orthorhombic cadmium zinc selenide Cd₂ZnSe₃ (Imm2, No. 44)
functional: HSE06 hybrid DFT
volume per atom: 26.9 Å^3/atom

monoclinic zirconium nickel phosphide Zr₂NiP (P2₁/m, No. 11)
functional: r2SCAN meta-GGA
volume per atom: 16.7 Å^3/atom

tetragonal cesium silver titanium sulfide Cs₂Ag₂TiS₄ (P4₂/mcm, No. 132)
functional: r2SCAN meta-GGA
volume per atom: 28.1 Å^3/atom
observed: volume 27.35 Å³/atom (153 K, diffraction)

monoclinic titanium niobium carbide Ti₃Nb₂C₅ (C2/m, No. 12)
functional: r2SCAN meta-GGA
volume per atom: 10.6 Å^3/atom